Simulation summary

## La3Al2B3O12 [Ia-3d]
DFT-r2SCAN results
density: 5.61 g/cm³
energy above competing phases: 313 meV/atom
cohesive energy: 6.60 eV/atom

## Na2TeO3 [P2_1/c, no. 14]
r²SCAN+rVV10 results
volume: 14.0 Å³/atom
measured: volume 14.67 Å³/atom (diffraction)

## Cr3Nb9S16 [C2/m, no. 12]
DFT-r2SCAN results
formation energy: -1.19 eV/atom

## Ba7Ca8Ni(O2)16 [P1, no. 1]
PBE0 results
formation energy: -1.82 eV/atom